Gd<sub>2</sub>Ni<sub>8</sub>P (Amm2) was studied in r2SCAN, where its volume equals 14 Å3/atom.
Measurements on Ti2N (I41/amd) find a volume of 12.58 Å³/atom (diffraction). Within r2SCAN, delta′-Ti2N (I41/amd) is found to have a volume of 13 Å3/atom.
Within r2SCAN, RbNi<sub>4</sub>Sb<sub>12</sub> (Im-3) is found to have a volume of 24 Å3/atom.
MnPt<sub>8</sub> (I4/mmm) was studied in r2SCAN, where its volume equals 15 Å3/atom.
MnFeP<sub>2</sub> (P2<sub>1</sub>/m) was studied in r2SCAN, where its volume equals 12 Å3/atom.
Within r2SCAN, SrO3 (Aea2) is found to have a volume of 14 Å3/atom.
Within r2SCAN, Ca<sub>3</sub>C<sub>3</sub>Cl<sub>2</sub> (Cmcm) is found to have a volume of 18 Å3/atom.
Hf<sub>2</sub>Co<sub>17</sub> (R-3m) was studied in r2SCAN, where its volume equals 12 Å3/atom.
Within r2SCAN+rVV10, CsNbSBr<sub>4</sub> (C2) is found to have a volume of 32 Å3/atom.
Cs<sub>3</sub>Ag<sub>3</sub>Sb<sub>2</sub> (R-3m) was studied in r2SCAN+rVV10, where its volume equals 36 Å3/atom.
La<sub>2</sub>NiCu<sub>3</sub> (Pmm2) was studied in r2SCAN, where its volume equals 20 Å3/atom.
Within r2SCAN, Hf2Mn3Ir (R-3m) is found to have a volume of 16 Å3/atom.
ErIrIn (P-62m) was studied in r2SCAN, where its volume equals 21 Å3/atom.
Within r2SCAN, ZnBeGe2N4 (I-4) is found to have a volume of 10 Å3/atom.
Within r2SCAN+rVV10, Rb<sub>2</sub>Pb<sub>2</sub>S<sub>3</sub> (I2<sub>1</sub>3) is found to have a volume of 35 Å3/atom.
Ca<sub>3</sub>GaAs<sub>3</sub> (Pnma) was studied in r2SCAN, where its volume equals 24 Å3/atom.
tungsten sulfoselenide (P-6m2) was studied in vdW-DF3-opt2, where its volume equals 19 Å3/atom.
Within r2SCAN, LaNiGe<sub>3</sub> (Cmmm) is found to have a volume of 19 Å3/atom.
Ti<sub>5</sub>Ga<sub>3</sub>O (P6<sub>3</sub>/mcm) was studied in r2SCAN, where its volume equals 14 Å3/atom.
TiRh<sub>8</sub> (I4/mmm) was studied in r2SCAN, where its volume equals 14 Å3/atom.
Within r2SCAN, Rh<sub>3</sub>CuZn<sub>4</sub> (I4/mmm) is found to have a volume of 13 Å3/atom.
Within r2SCAN+U, Mg<sub>3</sub>NiO<sub>4</sub> (Pm-3m) is found to have a volume of 9 Å3/atom.
Sr<sub>10</sub>O(PO<sub>4</sub>)<sub>6</sub> (P3) was studied in r2SCAN, where its volume equals 15 Å3/atom.
Li<sub>2</sub>MnSiS<sub>4</sub> (I-4) was studied in HSE06, where its volume equals 20 Å3/atom.